How well do first-principles methods describe CsNbF6 (R-3)?

Volume
- calculated, r2SCAN: 18.09 Å³/atom
- calculated, PW91: 19.28 Å³/atom
- calculated, r²SCAN+rVV10: 17.13 Å³/atom
- calculated, r²SCAN0: 18.02 Å³/atom
- calculated, PET-MAD-S 1.6 (machine-learned potential): 18.16 Å³/atom
- calculated, SevenNet-0+D3(BJ) (machine-learned potential): 18.41 Å³/atom
- calculated, optB88-vdW: 17.57 Å³/atom
- calculated, PBE0: 20.22 Å³/atom
- calculated, PBE: 20.43 Å³/atom
- calculated, PBEsol: 18.67 Å³/atom
- calculated, PET-OMAD-S (machine-learned potential): 18.75 Å³/atom
- measured: 18.22 Å³/atom (diffraction)

Lattice constant a
- calculated, PBE: 8.181 Å
- calculated, PBEsol: 7.974 Å
- measured: 7.866 Å (diffraction structure determination)

Lattice constant c
- calculated, PBEsol: 8.136 Å
- measured: 8.162 Å (diffraction structure determination)